Computed values

Cs2AgTaSe4 [Fddd] by r²SCAN+rVV10 => mean atomic volume 34.5 Å3/atom
BaInAs [P4/nmm] by r²SCAN+rVV10 => mean atomic volume 34.5 Å3/atom
Na2CrNpO6 [P21/c] by r²SCAN+U => mean atomic volume 11.8 Å3/atom
CsRb2BO3 [Pmmn] by r2SCAN meta-GGA => mean atomic volume 20.4 Å3/atom
RbCoFe2Cl8 [P-1] by r²SCAN+U+rVV10 => mean atomic volume 26.2 Å3/atom
MnFe3Ni6 [P21/m] by r2SCAN meta-GGA => mean atomic volume 11.2 Å3/atom
Pr5Ga3 [I4/mcm] by r2SCAN meta-GGA => mean atomic volume 28.5 Å3/atom [experiment: Pr5Ga3 (P4/ncc): volume 28.56 Å³/atom (diffraction)]
V2MoZn [Cmmm] by r2SCAN meta-GGA => mean atomic volume 14.3 Å3/atom